First-principles data

Measurements on Gd2Mo3O12 (Pba2) find a volume of 17.03 Å³/atom (diffraction).
Task: estimate the r2SCAN result for β′-gadolinium molybdate.
Answer: atomic volume 17.1 A^3/atom